First-principles data

Crystal & Space group & Case & Theory & Average volume per atom [A^3/atom] & experimental value \\
\hline
scandium telluride Sc2Te3 & Immm & NM calculation & r²SCAN+rVV10 & 30.0 & Sc2Te3 (Fddd): volume = 29.41 Å³/atom (298 K, diffraction) \\